wurtzite BeO, (10-10)-oriented surface, 4.7-Å-thick slab
functional: HSE06@PBE
computed VBM–CBM gap: 7.06 eV
measured: bulk BeO (P63mc): band gap = 10.6 eV

2H-WSSe [P6$_{3}$mc], 2D form, 3L
functional: HSE06@PBE
computed VBM–CBM gap: 0.87 eV
measured: WSSe (P3m1): optical gap = 1.84 eV (film, 1 layer, photoluminescence band centre)